Simulation summary

Crystal & Space group & System & lab value & Theory & Remark & Result \\
\hline
Nb2Cr & I4/mmm & - & - & HSEsol & - & density of states N(E) averaged over approximately EF ± 0.4 eV 0.794 states/eV per atom \\
CsSbF4 & C2 & - & CsSbF4 (Pbam): volume 20.03 Å³/atom (diffraction) & r2SCAN & - & V/N 22 Å³ per atom \\
Mg3Hf2 & #166 & - & - & r2SCAN & - & a-axis length 3.195 Å; unit cell dimension c 38.44 Å; density 6.303 g/cm^3; mean distance to the closest neighbouring atom 3.114 Å; shortest interatomic contact 3.016 Å \\
ordered Si0.5Ge1.5N2O & #1 & V_N⁰ defect (site 4 of 4), 30-atom supercell & - & TASK & - & total magnetization of the cell 1 μ_B; maximum atom-resolved spin moment 0.283 μ_B \\
Sr4SbBr5 & C2/m & (010) surface, 9.2 Å film & - & r2SCAN & - & surface energy per unit area 0.4 J m-2 \\
SnPt2STe4Se & #8 & - & - & optB88-vdW & doubtful: it includes the strain energy of another functional's geometry & E_f -0.2 eV per atom \\
Ca3STe2 & #194 & - & - & optPBE-vdW & - & theoretical E_gap 1.6 eV \\
InAl2Sb3 & Cc & (010) surface, 13.3 Å film & - & HLE17 & - & theoretical E_gap 1.4 eV \\
copper germanium selenide & #36 & - & - & HSE06 & - & median ħω of optical transitions 3.651 eV \\
NbO-type molybdenum mononitride & - & - & - & vdW-DF-C09 & - & density of states N(E) averaged over approximately EF ± 0.4 eV 0.366 states/eV per atom \\
HfNbMn2 & #225 & V_Nb⁰ defect, 32-atom supercell & - & HSE06 & - & density of states N(E) averaged over approximately EF ± 0.4 eV 0.391 states/eV per atom; near-EF spin polarization -36.86 %; total magnetization of the cell 9.36 μ_B; maximum atom-resolved spin moment 1.517 μ_B \\
MgCd2Cl6 & #12 & 2D sheet, 2-layer & - & r2SCAN+D3(BJ) & - & electron affinity χ 3.6 eV \\